DFT results

r2SCAN+rVV10 run on K₂Zr₇Cl₁₈ (P1̄) finished: cell volume per atom = 24.5 Å³/atom; vs measured: K2Zr7Cl18 (R-3): volume = 24.97 Å³/atom (diffraction)
r2SCAN meta-GGA run on Ti₂TaAuC (P4/mmm) finished: magnetic moment = 0.19 μ_B/atom